K₂MnTe₂ (Ibam); r²SCAN+rVV10; magnetic moment: 0.00 μB/atom
MoCrRh₅Pt (Amm2); DFT (r2SCAN); magnetic moment: 0.00 μB/atom
Sb2O5 (C2/c); r²SCAN+U; magnetic moment: 0.00 μB/atom
V11Co3 (P6/mmm); DFT (r2SCAN) (remark: the magnetic order is undecided); magnetic moment: 0.08 μB/atom
Ba₂Al₂Te₅ (Pbca); DFT (r2SCAN); magnetic moment: 0.00 μB/atom
MnFeAs₂ (Pmc2₁); DFT (r2SCAN); magnetic moment: 0.00 μB/atom
CsRuO₂ (Cmcm); DFT (r2SCAN); magnetic moment: 0.00 μB/atom
MnAs (P63/mmc); DFT (r2SCAN); magnetic moment: 2.00 μB/atom [expt.: MnAs (hexagonal NiAs-type, P63/mmc): saturation moment per atom 1.7 μB (single crystal, 0 K, magnetization)]
CuAlSn₂P₄ (I4̄2m); r²SCAN+rVV10; magnetic moment: 0.00 μB/atom
Cr₆Pt (P4/mmm); DFT (r2SCAN); magnetic moment: 0.08 μB/atom
V₂Fe₄BeSi (P4/mmm); DFT (PBEsol); magnetic moment: 0.00 μB/atom
Ti2TaNb7Te16 (P-6m2); r²SCAN+rVV10 (remark: the magnetic order is undecided); magnetic moment: 0.00 μB/atom